First-principles data

compound, space group, system, experiment, method, remark, result
PdCaP, "P63/mmc, No. 194", at the lattice parameters of SrPdP, -, vdW-DF-cx, -, average DOS within approximately ±0.2 eV of the Fermi level 0.587 states/eV per atom
Ni3W, "P63/mmc, No. 194", +1.2% (11-20) biaxial strain, -, r²SCAN, -, average DOS within approximately ±0.2 eV of the Fermi level 0.885 states/eV per atom; strain energy 4.226 meV atom⁻¹; average in-plane stress (σxx + σyy)/2 (tensile > 0) 5.167 GPa
AgPt6Zr, "P4/mmm, No. 123", +1.2% (001) biaxial strain, -, r²SCAN, -, average DOS within approximately ±0.2 eV of the Fermi level 0.863 states/eV per atom; strain energy 3.565 meV atom⁻¹; average in-plane stress (σxx + σyy)/2 (tensile > 0) 2.862 GPa
InMnTi2, "P4/mmm, No. 123", at a pressure of 8 GPa, -, PBEsol, -, theoretical Eg 0.00 eV
C18H16O2, "P21/c, No. 14", -, -, RS-DDH, -, theoretical minimum direct energy gap 4.808 eV
InCoFe, "I4mm, No. 107", -, -, PBEsol, -, uniaxial magnetocrystalline anisotropy constant Ku (positive for easy axis) -0.376 MJ/m³; orbital moment m_orb of the most strongly magnetic element 0.068 Bohr magnetons; Poisson's ratio (Hill) 0.321; polycrystalline P-wave velocity 4.906 km/s; polycrystalline shear wave velocity 2.518 km/s; elastic Debye temperature θD 350.0 K
PdNiInSn, P4mm, -, -, rMS-RPBEl, doubtful: it includes the strain energy of another functional's geometry, formation enthalpy -0.23 eV atom⁻¹
Mg2CuCdO4, "Pmm2, No. 25", -, -, vdW-DF-cx, -, net spin moment 0.00 Bohr magnetons per atom
GaFeNi2N, "P4/mmm, No. 123", -, -, PBEsol, -, average DOS within approximately ±0.2 eV of the Fermi level 0.350 states/eV per atom; degree of spin polarisation around EF 1.73 %; GH 90.18 GPa; Young's modulus (Voigt–Reuss–Hill average) 237.7 GPa; elastic stiffness coefficient c11 381.6 GPa; elastic stiffness coefficient c12 135.8 GPa
CdPb4S3Se2, "I4/mmm, No. 139", "+2.4% strain along [001], no Poisson relaxation", -, vdW-DF2, -, theoretical Eg 0.29 eV
Cs6AgAuS2, P-6m2, -, -, DD-r2SCANH, -, theoretical Eg 3.16 eV
Au4Zr, "I4/m, No. 87", -, -, rev-vdW-DF2, -, average DOS within approximately ±0.2 eV of the Fermi level 0.392 states/eV per atom
AlIn3ScN5, "R3m, No. 160", -, -, HISS, -, electron effective mass 0.24 m0
Sc4Ir3, R-3m, +0.5% uniaxial strain along [11-20], -, PBEsol, -, average DOS within approximately ±0.2 eV of the Fermi level 0.576 states/eV per atom; strain energy 0.203 meV atom⁻¹; longitudinal stress in uniaxial tension (+) or compression (−) 0.682 GPa
Ge2Si7C, "Imm2, No. 44", -, -, r²SCAN, -, formation enthalpy 0.21 eV atom⁻¹
rhombohedral elemental phosphorus, -, -2% (0001) biaxial strain, -, HSE12s, -, average DOS within approximately ±0.2 eV of the Fermi level 0.148 states/eV per atom
CmS2, "P21/m, No. 11", uniaxial strain ε = +1.6% along [001], -, r²SCAN, -, net spin moment 0.00 Bohr magnetons per atom
Ni7Fe6Co, "P4/mmm, No. 123", -, -, PBEsol, -, average volume per atom 10.7 Å3/atom
Zn5Te2SSe2, P1, P1 order with 39% unlike pairs, -, r2SCANh, -, theoretical Eg 2.19 eV
Al8SiCN4S2, "Amm2, No. 38", -, -, r²SCAN, -, average DOS within approximately ±0.4 eV of the Fermi level 0.101 states/eV per atom
Hg2SnF6, "P-62m, No. 189", -, -, PBEsol, -, formation enthalpy -1.74 eV atom⁻¹
Fe3DyB2, "P6/mmm, No. 191", -, -, r2SCAN-L, -, average DOS within approximately ±0.2 eV of the Fermi level 1.205 states/eV per atom; degree of spin polarisation around EF -61.64 %; largest atomic spin magnetic moment 4.532 Bohr magnetons
Ge2SnSiO8, "Pmmm, No. 47", "+2% strain along [001], no Poisson relaxation", -, GW (G0W0@PBEsol), -, theoretical minimum direct energy gap 3.501 eV
Hf4InGa, Cmmm, +2.4% uniaxial strain along [010], -, PBEsol, -, average volume per atom 20.4 Å3/atom
RbGaHf2O6, P4/mmm, -, -, PBEsol, doubtful, directional harmonic mean hole mass ⟨1/mh*⟩⁻¹ 1.804 m0
RbSr2BiO5, Immm, -, -, SevenNet-l3i5 (machine-learned potential), -, average volume per atom 18.0 Å3/atom
NbCuO3, "C2/m, No. 12", uniaxial strain ε = +3% along [100], unstrained NbCuO3 (C2/m): volume = 13.54 Å³/atom (diffraction), r²SCAN, -, average volume per atom 14.0 Å3/atom
RhCo3C, Pm-3m, -, -, SCAN+rVV10, doubtful, formation enthalpy 0.22 eV atom⁻¹
AlGa2InAs4, "Pm, No. 6", uniaxial strain ε = -0.75% along [100], -, PBE0@PBE, -, theoretical minimum direct energy gap 1.674 eV
In2PdNi, "Pmm2, No. 25", +1% (001) biaxial strain, -, r2SCAN+rVV10, -, average DOS within approximately ±0.4 eV of the Fermi level 0.395 states/eV per atom; strain energy 2.029 meV atom⁻¹; average in-plane stress (σxx + σyy)/2 (tensile > 0) 1.897 GPa
PtCeSi, "P63/mmc, No. 194", -, -, SevenNet-0 (machine-learned potential), -, GH 22.07 GPa; Young's modulus (Voigt–Reuss–Hill average) 62.05 GPa; elastic stiffness coefficient c11 172.1 GPa; elastic stiffness coefficient c12 138.1 GPa; elastic stiffness coefficient c13 84.12 GPa; elastic stiffness coefficient c33 107.7 GPa
CTe2, P42/mnm, at 2 GPa, -, B3PW91, -, theoretical minimum direct energy gap 2.273 eV